We ran DFT-PBEsol on Zr6GaSb (#200) and found that its volume is 20.8 Å³/atom.
When RuCu3 (#221) is calculated with DFT-PBEsol (remark: without LO-TO splitting), the highest zone-center phonon frequency is 251 cm-1.
We ran PET-MAD-S 1.6 (machine-learned potential) on Mg4SSe2Te (P-4m2) and found that its shear modulus (Hill average) is 17.97 GPa, its Young's modulus (Hill average) is 47.76 GPa, its elastic constant C11 is 76.76 GPa, its elastic constant C12 is 24.86 GPa, its elastic constant C13 is 39.71 GPa and its elastic constant C33 is 57.04 GPa.
We ran DFT (r2SCAN) on Zr2SnN (#160) (cell parameters taken from Ti2SnN) and found that its mean distance to the nearest neighbour is 2.337 Å and its mean distance from the Zr site to its 3 nearest neighbours is 2.171 Å.
We ran PBEsol+DMFT on Nb2InC (R-3m) (on the lattice of Zr2InC) and found that its calculated band gap is 0.00 eV. Experiment gives unstrained Nb2InC (P63/mmc) a band gap of 0 eV (a metal, no gap).
We ran DFT-PBEsol on PtGaAl2 (#63) and found that its density of states within about 0.2 eV of the Fermi level is 0.242 states/eV per atom, its shear modulus (Hill average) is 36.26 GPa, its Young's modulus (Hill average) is 98.90 GPa, its Poisson's ratio (Hill average) is 0.364, its longitudinal speed of sound in a polycrystal is 4.575 km/s and its transverse speed of sound in a polycrystal is 2.117 km/s.
We ran DFT-PBEsol on KLi2F3 (#139) and found that its lowest optical phonon at the zone centre (negative if imaginary) is 87.47 cm⁻¹, its mean electronic relative permittivity is 2.075, its long-wavelength refractive index (mean over directions) is 1.440 and its birefringence (extraordinary less ordinary index) is 0.001.
We ran DFT-PBEsol on cubic FeS2 (external pressure of 5 GPa) (remark: without LO-TO splitting) and found that its highest zone-center phonon frequency is 460 cm-1. Experiment gives FeS2 (pyrite, cubic, Pa-3) at ambient pressure a highest zone-centre phonon of 430 cm⁻¹ (single crystal, 300 K, micro-Raman).